| Formula | Symmetry | experimental value | Functional | Result |
|---|---|---|---|---|
| tetragonal Ca2Zr3Ni5Sb5 | #119 | - | PBE | formation energy from the elements -0.71 eV/atom |
| rhombohedral Mg2GeO3(TeO3) | #148 | - | r2SCAN+rVV10 | calculated E_gap 3.78 eV |
| orthorhombic EuS3 | #41 | - | r2SCAN+rVV10 | V/N 23.0 Å^3/atom |
| orthorhombic Na7Mn2Cl9F2 | #71 | - | r2SCAN+U | ρ 2.44 g cm⁻³; ΔE vs. competing phases 40 meV per atom |
| LaIr3Si2 | Cccm | - | r2SCAN | V/N 16.7 Å^3/atom |
| Ba2CrO4 | P21/m | - | PBE | calculated E_gap 0.99 eV |
| tetragonal Cu2MgZrO4 | #119 | - | r2SCANh | total magnetic moment per atom 0.00 μB/atom |
| trigonal Os2SbO6 | #162 | - | r2SCAN+rVV10 | maximum atomic magnetic moment μ_max 0.88 Bohr magnetons; magnetization 0.00 T; absolute spin polarisation at the Fermi level 0.0 %; energy gain of the FM state over the most stable alternative spin configuration -11 meV per magnetic atom |
| rhombohedral KSnF3 | #161 | KSnF3 (P-1): volume = 19.00 Å³/atom (293 K, diffraction) | PBE0 | V/N 21.7 Å^3/atom |
| tetragonal CsNaH2Se2 | #87 | - | r2SCAN+rVV10 | formation energy from the elements -0.78 eV/atom |
| SrVOF5 | P1 | - | r2SCAN+rVV10 | calculated minimum vertical gap between the valence and conduction bands 3.19 eV |
| Co3Ni2Zn | P4/mmm | - | r2SCAN | total magnetic moment per atom 0.00 μB/atom |
| tetragonal CeNi2Si2 | #139 | band gap = 0 eV (a metal, no gap) | r2SCAN | calculated E_gap 0.00 eV |
| hexagonal Y2FeCo3 | #194 | - | PBE | formation energy from the elements -0.15 eV/atom |
| rhombohedral LuAl(HF2)3F3 | #146 | - | r2SCAN | total magnetic moment per atom 0.00 μB/atom |
| trigonal ZnHfN2 | #156 | - | r2SCAN+rVV10 | ρ 9.44 g cm⁻³; ΔE vs. competing phases -66 meV per atom; cohesive energy E_c 5.72 eV/atom |
| rhombohedral AgScSe2 | #160 | - | r2SCAN+rVV10 | calculated minimum vertical gap between the valence and conduction bands 1.77 eV |
| NaEu2BiO6 | R3 | - | r2SCAN+rVV10 | calculated E_gap 0.35 eV |
| rhombohedral Pb2AlAsO6 | #146 | - | r2SCAN+rVV10 | V/N 14.8 Å^3/atom |
| orthorhombic Sr2CdAs2 | #36 | - | PBE | total magnetic moment per atom 0.00 μB/atom |
| orthorhombic Rb2AgAlC6 | #25 | - | r2SCAN | formation energy from the elements 0.30 eV/atom |
| orthorhombic TlInO2F2 | #22 | - | HSE06 | calculated minimum vertical gap between the valence and conduction bands 1.77 eV |
| monoclinic SrCaSiO4 | #14 | - | HSE06 | calculated E_gap 6.22 eV |
| hexagonal AgReN2 | #194 | - | r2SCAN | V/N 11.7 Å^3/atom |
| monoclinic RbFeSe2 | #15 | - | r2SCAN+rVV10 | formation energy from the elements -0.93 eV/atom |
| rhombohedral Li3SbS4 | #161 | - | PBEsol | V/N 21.1 Å^3/atom |
| cubic NbIrSi | #216 | - | r2SCAN+rVV10 | ρ 10.09 g cm⁻³; ΔE vs. competing phases 122 meV per atom; cohesive energy E_c 7.21 eV/atom |
| orthorhombic Tl4HgTe2Se | #45 | - | r2SCAN+rVV10 | ρ 8.97 g cm⁻³; ΔE vs. competing phases 27 meV per atom; cohesive energy E_c 2.54 eV/atom |
| triclinic Fe2V2O7 | #2 | - | HSE06 | E_g (HSE06) 1.09 eV |
| monoclinic Cs2K2IrO4 | #12 | - | r2SCAN | formation energy from the elements -1.36 eV/atom |
| trigonal AgCaCrF6 | #163 | - | r2SCAN+U | formation energy from the elements -3.01 eV/atom |
| monoclinic Li4Mo3O11 | #5 | - | r2SCAN | bulk modulus B 27 GPa |